DFT results

epsilon-InSe in P-6m2, sheet, 2 layers | HSE06@PBE | computed direct gap E_g,dir 1.738 eV; vs experiment: InSe (P-6m2): optical gap = 1.9 eV (film, 2 layers, 300 K, photoluminescence)
CsFI in I4/mmm, tetragonal | HISS | computed direct gap E_g,dir 3.446 eV
Na2Li2CaBi2 in R-3m, (11-20) surface, 4.9 Å film | GGA-PBEsol | computed direct gap E_g,dir 0.348 eV
Cd4SSe3 in C2/m | HSE06 hybrid DFT | computed direct gap E_g,dir 0.523 eV